Simulation summary

GGA-PBEsol gives GeN4Sn2 in P2_1/m, no. 11 an average volume per atom of 15.2 Å³ per atom.
GGA-PBEsol predicts that intermetallic CoFe in Pm-3m, no. 221 (remark: without LO-TO splitting) has a highest-frequency Γ mode without LO–TO splitting of 250 cm^-1.
GGA-PBEsol predicts that CdS4SeZn4 in R3m, no. 160 has a CBM effective mass of 0.14 m_0.
When MoSSe (P3m1) is measured, the optical gap is 1.68 eV (film, 1 layer, photoluminescence). HSE gives MoSSe in P-6m2, no. 187 (under biaxial strain of +1.6% in the (0001) plane) a computed bandgap energy of 0.71 eV.
LDA gives intermetallic Fe2PtPd in Cmmm, no. 65 (under 4 GPa pressure) a magnetization M of 1.58 μB per atom.
LDA gives a freestanding sheet of Ge2Sc2Se5 an a of 3.836 Å, a mean nearest-neighbor separation of 2.665 Å, a thickness t measured between outermost atomic centres of 12.57 Å, a min. Se–1NN distance of 2.567 Å and a maximum first-shell bond length around selenium of 2.819 Å.
GGA-PBEsol gives La2Au2GePb in P3m1 (remark: doubtful) an electronic density of states near the Fermi level (within about 0.2 eV) of 0.130 states/eV per atom.
LDA gives a freestanding sheet of ordered GeS0.5Se0.5 (in-plane uniaxial ε = +2%, ⊥ shortest lattice translation) an electron affinity (EA) of 3.61 eV.